C6H5IN2O2 (P-1): theory against experiment

Volume
- expt.: 11.78 Å³/atom (120 K, diffraction)
- expt.: 12.03 Å³/atom (150 K, diffraction)
- calculated, r2SCAN+rVV10: 11.32 Å³/atom